DFT results

compound & space group & case & experiment & theory & calculated E_gap [eV] \\
\hline
orthorhombic Ge2SbSe2I3 & Cmcm, no. 63 & - & - & LDA & 0.42 \\
CuBr2 & P21/c & - & - & PBE & 0.00 \\
trigonal Hg6S3Se2Te & P3m1, no. 156 & - & - & PBEsol & 0.00 \\
WTeO6 & P4/mmm & at 10 GPa & - & LDA & 0.16 \\
rhombohedral GaAlO3 & R32, no. 155 & ε_biax = -2.4% in the (10-10) plane & GaAlO3 (alloy, R-3c): band gap 6.45 eV (film, XPS energy-loss onset) & HSE06@PBE & 5.72 \\
monoclinic InGaPAs & Cm, no. 8 & - & - & r2SCAN+D3(BJ) & 0.79 \\
hexagonal CaY2SnS6 & P-6m2, no. 187 & - & - & HSE06 & 0.59 \\
orthorhombic NbMo & Cmmm, no. 65 & - & - & WC & 0.00 \\